Within PBEsol, a neutral Cu antisite on the S site in Cs2Cu2SSe in Amm2 (36 atoms per supercell) is found to have a computed widest gap in the density of states around EF of 0.701 eV and a computed E_LUMO − E_HOMO of 0.350 eV. Experiment gives bulk CdS (P63mc) a band gap of 2.58 eV (at 1.3 K). Within PBEsol, the (11-20) surface of cadmium(II) sulfide in R3m (8.2-Å-thick slab) is found to have a computed electronic band gap of 1.8 eV. Within r2SCAN, a (110) surface slab of Sc3RuAg2 (≈9-Å-thick layer with the outermost Ag substituted by Mg, indices in the ordered crystal's lattice basis) is found to have a density of electronic states g(E) within roughly 0.2 eV on either side of the Fermi level of 0.925 states/eV per atom. Within PET-OMat-S (machine-learned potential), Se at the Te position in MgPtTe in F-43m (1 out of 8) is found to have an energy of substitution of 0.3 eV. Ge at the N position in AgH4WNS4 in I-4 (1 out of 4) was studied in r2SCAN+D3(BJ), where its optical reflectance for 589 nm light equals 25.95 %, its index of refraction n for 589 nm light equals 3.074, its extinction coefficient at 589 nm equals 0.087, its index of refraction n for 193 nm light equals 1.808 and its extinction coefficient at 193 nm equals 1.149. Within r2SCAN, B7N5P2 in R3m is found to have an E_form of -0.6 eV per atom. Neutral interstitial C in Ti3Ta3C4Si2 in P-3m1 (48-atom supercell, referenced to the pure elements) was studied in PBEsol, where its formation energy E_f equals 0.6 eV. Within r2SCAN, GeSiC in Cm is found to have a unit-cell edge length a of 11.36 Å, a unit cell dimension b of 3.365 Å, a length of lattice vector c of 4.927 Å, a theoretical density of 4.394 g/cc, a nearest-neighbor distance averaged over all atoms of 1.853 Å and a ∠(a, c) of the conventional cell of 115.2 degrees. Within r2SCAN+D3(BJ)+SOC, the (001) surface of LaPdIn2 in Cmcm (7.5-Å-thick slab) is found to have a density of electronic states g(E) within roughly 0.2 eV on either side of the Fermi level of 0.763 states/eV per atom. PtAu3 in P-6m2 was studied in r2SCAN, where its computed electronic band gap equals 0.0 eV. Within WC, the (111) surface of WIr3 in Pm-3m (6.7-Å-thick slab) is found to have a WF of 5.4 eV. The (110) surface of Tl2Pb2Se3 in C2/m (4.1-Å-thick slab) was studied in r2SCAN+SOC (remark: doubtful: it includes the strain energy of another functional's geometry), where its surface energy per unit area equals 0.2 J/m². Within WC, Ga at the Si position (site 1 of 2) in NbTi2Si2C5 in P3m1 (1 out of 8) (remark: doubtful: it includes the strain energy of another functional's geometry) is found to have an energy of substitution of 1.0 eV. YOs2Si2 in I4/mmm was studied in r2SCAN, where its cell volume per atom equals 17 Å3/atom. F at the O position (next to 3 Ir) in TiIr3O8 in R-3 (1 out of 16) was studied in SevenNet-l3i5 (machine-learned potential), where its energy of substitution equals -0.3 eV. The (11-20) surface of Y4InSnC2 in P-6m2 (7.1 Å film) was studied in PET-OMAD-S (machine-learned potential), where its surface energy per unit area equals 0.9 J/m². A neutral Sn vacancy (next to 1 Se and 5 Te) in Pb3Sn3SeTe5 in P2/m (24-atom supercell, referenced to the pure elements) was studied in LDA+SOC (remark: doubtful: it includes the strain energy of another functional's geometry), where its formation energy E_f equals 1.2 eV. Within r2SCAN, the (010) surface of SrMnZrN3 in P2_1/m (9.9-Å-thick slab) is found to have a largest on-site spin moment of 2.352 μ_B. Within WC, a neutral As antisite on the Se site in a sheet of AsSeCl (36 atoms per supercell) is found to have a WF of 5.6 eV. Sb at the Se position (next to 1 Sn and 2 Ta) in VSn2TaSe8 in P2/m (1 out of 16) was studied in r2SCAN+D3(BJ), where its density of electronic states g(E) within roughly 0.4 eV on either side of the Fermi level equals 0.333 states/eV per atom and its largest on-site spin moment equals 1.791 μ_B. Within PBEsol, a neutral O vacancy (site 2 of 2) in MgV2ZrO6 in R3 (40 atoms per supercell) is found to have a computed E_LUMO − E_HOMO of 0.000 eV. The (10-10) surface of WTiC2 in P31m (14.8 Å film) was studied in HSE06, where its computed electronic band gap equals 0.0 eV. Neutral interstitial La in La2Ru3RhGe4 in P-4m2 (30 atoms per supercell) was studied in r2SCAN+SOC, where its density of electronic states g(E) within roughly 0.4 eV on either side of the Fermi level equals 0.429 states/eV per atom. Within MACE-MPA-0 (machine-learned potential), W2Fe3Si in P6_3/mmc is found to have a bulk modulus K of 343 GPa.